DFT results

crystal, space group, case, experiment, method, V/N [Å³ per atom]
Ni3Te2, P2_1/m, +0.5% biaxial strain in the (001) plane, unstrained Ni3Te2 (P21/m): volume = 17.41 Å³/atom (diffraction), GGA-PBEsol, 17
zinc blende ZnS, F-43m, +2.4% biaxial strain in the (001) plane, unstrained ZnS (F-43m): volume = 20.51 Å³/atom (diffraction), GGA-PBE, 21
Ga4Te3Se, P-3m1, P-3m1 order with 0% unlike pairs, -, r²SCAN+D3(BJ), 29
NiPdSi2, Pmn2_1, -1% biaxial strain in the (010) plane, -, GGA-PBE, 14
Al5GaAs6, P31m, -, -, GFN1-xTB (tight binding), 22
Al4PAsSb2, Cm, -, -, GGA-PBEsol, 25
CuRu, P3m1, -, -, GGA-PBEsol, 13
rock salt SiC, -, +2% biaxial strain in the (001) plane, unstrained SiC (R3m): volume = 10.36 Å³/atom (diffraction), GFN1-xTB (tight binding), 9
TiSiO4, P-3m1, at 2 GPa, -, PET-OMat-S (machine-learned potential), 20
R8 Ge, R-3, -, Ge (Fd-3m): volume = 22.63 Å³/atom (diffraction), Tersoff (force field), 21
B2 FeV, -, -, volume = 12.32 Å³/atom (diffraction), GGA-PBE, 12
Mo2W2Nb, Cm, +1.2% biaxial strain in the (001) plane, -, PET-MAD-S 1.6 (machine-learned potential), 16
Al2AsSb, R3m, +0.75% biaxial strain in the (0001) plane, -, GGA-PBE, 27
LaCu, Pm-3m, -, -, r²SCAN+rVV10, 24
PdPb2, I4/mcm, +1% biaxial strain in the (001) plane, unstrained PdPb2 (I4/mcm): volume = 22.95 Å³/atom (diffraction), GGA-PBEsol, 23
Ga4SeTe5, Cm, -, -, rev-vdW-DF2, 27
NaBiSn2O6, R3, at 4 GPa, -, DFT-LDA, 12
GeSiO4, P321, +2% uniaxial strain along [0001], -, revPBE+D3(BJ), 17
cubic BaZrO3, Pm-3m, +1.6% biaxial strain in the (110) plane, unstrained BaZrO3 (Pm-3m): volume = 14.73 Å³/atom (diffraction), GGA-PBE, 16
Ag3Au, Cmmm, -, -, PET-OMat-S (machine-learned potential), 18
B20 RuSi, -, -, -, GGA-PBEsol, 13
monoclinic Na2CO3, -, +2% uniaxial strain along [001], "unstrained Na2CO3 (C2/m): volume = 11.39 Å³/atom (110 K, diffraction)", PBE+D3, 12
MoW2Nb, Pmmm, -1.5% biaxial strain in the (001) plane, -, GGA-PBE, 16
Ga2Al3As5, I-4m2, at 6 GPa, -, TPSS, 22